DFT results

Within SCAN, LaZn2Ge2 [C2/m] is found to have a density of states within about 0.2 eV of the Fermi level of 0.360 states/eV per atom.
Within HSE06, GaAl2PBi2 [P3m1] (on the lattice of GaAl2PSb2) is found to have a density of states within about 0.2 eV of the Fermi level of 0.039 states/eV per atom.
Within HSE06, CaMn2Sb2 [P2_1/m] (fixed CaMn2Bi2 cell) (remark: doubtful: it relaxed to a cell whose proportions differ from the given one's by over 8%) is found to have a density of states within about 0.2 eV of the Fermi level of 0.093 states/eV per atom, a spin polarisation near the Fermi level of -45.31 % and a largest spin moment on one atom of 4.717 μB. As measured, unstrained CaMn2Sb2 (trigonal CaAl2Si2-type, P-3m1) has an ordered moment of 2.8 μB (for Mn, neutron diffraction).
Within LDA, MnP-type PdSi [Pnma] is found to have a density of states within about 0.2 eV of the Fermi level of 0.281 states/eV per atom.
HfZr2 [P6/mmm] (-1.5% biaxial strain in (0001), no Poisson relaxation) was studied in r²SCAN, where its density of states within about 0.2 eV of the Fermi level equals 0.673 states/eV per atom, its mean Fermi velocity equals 4.112 10⁵ m/s, its energy relative to the unstrained cell equals 8.429 meV/atom and its mean in-plane stress, positive in tension equals -4.098 GPa.
Within r²SCAN, LaPdGa2Si [I4mm] is found to have a density of states within about 0.2 eV of the Fermi level of 0.309 states/eV per atom.
WNi4 [I4/m] was studied in TM, where its density of states within about 0.2 eV of the Fermi level equals 0.931 states/eV per atom.
YZr3 [P-6m2] was studied in PBEsol, where its density of states within about 0.2 eV of the Fermi level equals 1.090 states/eV per atom, its mean Fermi velocity equals 2.456 10⁵ m/s, its shear modulus (Hill average) equals 38.70 GPa, its Young's modulus (Hill average) equals 99.75 GPa, its elastic constant C11 equals 132.0 GPa and its elastic constant C12 equals 46.39 GPa.